Simulation summary

compound & symmetry & system & expt. & method & energy of formation [eV per atom] \\
\hline
Er$_4$Pt$_3$ & R$\bar{3}$m, #166 & - & - & r²SCAN & -1.24 \\
CaNiAl$_4$Si$_2$ & P$\bar{3}$m1, #164 & - & - & r²SCAN & -0.38 \\
Rb$_4$TiO$_4$ & P$\bar{4}$2$_1$c, #114 & - & - & r²SCAN & -2.18 \\
LaNiGa2 & Cmmm & - & - & GGA-PBEsol & -0.64 \\
6R-PbI$_2$ & R$\bar{3}$m, #166 & - & PbI2 (trigonal, P-3m1): formation enthalpy = -175.5 kJ/mol (298 K) & rev-vdW-DF2 & -0.63 \\
HgAl$_2$Te$_4$ & I$\bar{4}$, #82 & - & - & vdW-DF3-opt2 & -0.35 \\
K$_3$LaF$_6$ & P2$_1$/c, #14 & - & - & r²SCAN & -3.52 \\
BaLa$_4$Y$_5$ & P6$_3$/mmc, #194 & spin-unpolarized & - & GGA-PBE & 0.04 \\
Eu$_2$Cu$_3$P$_4$ & P$\bar{4}$m2, #115 & - & - & r²SCAN & -0.79 \\
GaOBr & Pmmn, #59 & - & - & r2SCAN+rVV10 & -1.54 \\
Cu$_2$ZnHfTe$_4$ & I$\bar{4}$2m, #121 & - & - & r2SCAN+D4 & -0.39 \\
LaGaGe & I41md & - & - & r²SCAN & -0.85 \\
Ac$_3$SbS$_3$ & R3c, #161 & - & - & r2SCAN+rVV10 & -2.21 \\
V$_3$B$_2$ & P4/mbm, #127 & - & formation enthalpy = -72.6 kcal/mol (298 K) & r²SCAN & -0.80 \\
β-Li$_3$TaO$_4$ & - & - & - & r2SCAN+rVV10 & -2.74 \\
SiTe & R$\bar{3}$m, #166 & - & - & r2SCAN+D4 & 0.06 \\
ZrTe$_2$Se & P2$_1$/m, #11 & - & - & optB86b-vdW & -0.84 \\
Li5Pd8Bi3 & Pm-3m & - & - & r2SCAN+rVV10 & -0.41 \\
K2TaAsO6 & Fm-3m & - & - & r²SCAN & -2.18 \\
BeAl2O4 & P-3m1 & - & BeAl2O4 (Pnma): formation enthalpy = -2301 kJ/mol, or -3.407 eV/atom (298 K, Kubaschewski's thermochemical tables) & r²SCAN & -3.17 \\
orthorhombic MgGeN$_2$ & - & - & - & r²SCAN & -0.69 \\
D022 HfAl$_3$ & I4/mmm, #139 & - & - & r²SCAN & -0.42 \\
Li2PtCl6 & R-3 & - & - & HSE06+D3 & -1.28 \\
Cr$_2$Te$_2$BrCl & Pmm2, #25 & - & - & r2SCAN+rVV10 & -0.81 \\
Zr$_2$Pd$_2$P$_3$ & R$\bar{3}$m, #166 & - & - & r²SCAN & -1.08 \\
TiCoCuSn & F$\bar{4}$3m, #216 & - & - & r²SCAN & -0.19 \\
Y$_3$O$_4$I & P4/mmm, #123 & - & - & r²SCAN & -3.42 \\
LaPdSb & P6$_3$mc, #186 & - & - & GGA-PBEsol & -1.14 \\
LiNi$_2$Ga & Fm$\bar{3}$m, #225 & - & - & r²SCAN & -0.31 \\
NbCoGa$_5$ & P4/mmm, #123 & - & - & r²SCAN & -0.21 \\
Ra$_5$Cl$_2$F$_8$ & R3m, #160 & - & - & r²SCAN & -3.80 \\
ThN$_2$H$_2$ & P2$_1$/m, #11 & - & - & r2SCAN+rVV10 & -1.09 \\